DFT results

r²SCAN-L predicts that orthorhombic Mg2GeSi in Amm2, no. 38 (remark: doubtful) has a mean Fermi speed of 6.990 10⁵ m/s.
r2SCAN gives SrCaAg2 in P4/mmm (remark: doubtful: the k-mesh, or the interpolation on it, may be too coarse) a mean Fermi speed of 5.309 10⁵ m/s.
HSE06 gives cubic ZrAu2Ga in Fm-3m, no. 225 (on the lattice of ZrCu2Ga) (remark: doubtful) a mean Fermi speed of 9.049 10⁵ m/s.
HSE06 gives tetragonal ScLaYAg in P4mm, no. 99 (remark: doubtful) a mean Fermi speed of 3.342 10⁵ m/s.
HSE06 gives cubic In3Sn in Pm-3m, no. 221 a mean Fermi speed of 13.21 10⁵ m/s.
AM05 gives V in Im-3m (-1.5% uniaxial strain along [111]) a mean Fermi speed of 4.074 10⁵ m/s, a ħω_p (directional average) of 8.433 eV, an in-plane Drude plasma frequency of 8.427 eV, a bare c-axis plasma frequency ωp,c of 8.447 eV, a ⟨ρλ⟩ (orientational average) of 3.365 10⁻¹⁶ Ω m² and a product of resistivity and electron mean free path in the ab plane of 3.353 10⁻¹⁶ Ω m². In experiments on unstrained V (Im-3m), the plasma energy is 5.2 eV, the plasma energy is 5.16 eV (Drude fit by eye to infrared optical constants) and the plasma energy is 5.29 eV (from infrared Drude fit, optical).
BEEF-vdW gives tetragonal LaHfPd2 in P4/mmm, no. 123 (remark: doubtful) a mean Fermi speed of 3.688 10⁵ m/s.
SCAN predicts that FeSi in Pm-3m (remark: doubtful) has a mean Fermi speed of 1.936 10⁵ m/s.